formula & space group & system & functional & remark & cell volume per atom [Å³/atom] & experimental value \\
\hline
Ir2Ag3Cu2 & C2/m & - & PBEsol & - & 14.5 & - \\
In2CAt2 & P-3m1 & - & rev-vdW-DF2 & - & 26.6 & - \\
CdZn2SeTe2 & P3m1 & uniaxially strained by +0.75% along [11-20] & Stillinger-Weber (force field) & - & 28.1 & - \\
NiMnO2F2 & Cmmm & - & r²SCAN+rVV10 & not the ground state & 10.3 & - \\
Pt5AgSi & P4/mmm & - & HISS+SOC & - & 15.4 & - \\
C7H3F2As & P2_1/m & - & r²SCAN+D4 & - & 13.5 & - \\
AlNi & C2/m & -1.5% isotropic strain within the (001) plane & PBEsol & - & 12.4 & unstrained AlNi (Pm-3m): volume = 11.96 Å³/atom (diffraction) \\
InGa4N3Sb2 & Imm2 & - & MACE-MPA-0 (machine-learned potential) & - & 19.8 & - \\
TiRu6Si5 & Cmmm & - & r2SCAN & - & 12.6 & - \\
Ag4AuIn3 & P2/m & - & PBEsol & - & 18.7 & - \\
IrCo6 & R-3m & - & r2SCAN & - & 11.6 & - \\
MnFe5Pd2 & Pmmm & +2% isotropic strain within the (001) plane & r2SCAN & - & 13.4 & - \\
FeCdGa5 & Ama2 & - & PBEsol & - & 15.8 & - \\
In3PAs2 & Imm2 & +0.8% isotropic strain within the (001) plane & GFN1-xTB (tight binding) & - & 27.7 & - \\
UCo2Ni2In & C222_1 & - & r2SCAN & - & 13.8 & - \\
HfZrZnCuSn4 & Pmm2 & - & MACE-MPA-0 (machine-learned potential) & - & 20.6 & - \\
PuPd2Si2 & I4/mmm & +0.8% isotropic strain within the (110) plane & PET-OMat-S (machine-learned potential) & - & 17.4 & - \\
Sc3As2Se & P-3m1 & uniaxially strained by +1% along [11-20] & PET-OMat-S (machine-learned potential) & - & 20.8 & - \\
V3Se4Te2 & P-6m2 & - & rev-vdW-DF2 & - & 22.2 & - \\
Pb5Se5Te & C2/m & - & MACE-MPA-0 (machine-learned potential) & - & 31.9 & - \\
Pd3Au & Cmmm & - & PBEsol & - & 15.1 & - \\
GeSi8C & R3m & - & r2SCAN & - & 18.4 & - \\
YScC3N6 & Cm & - & BLYP & - & 12.6 & - \\
Pt5Zn & P4/mmm & - & HSE06 & - & 14.8 & - \\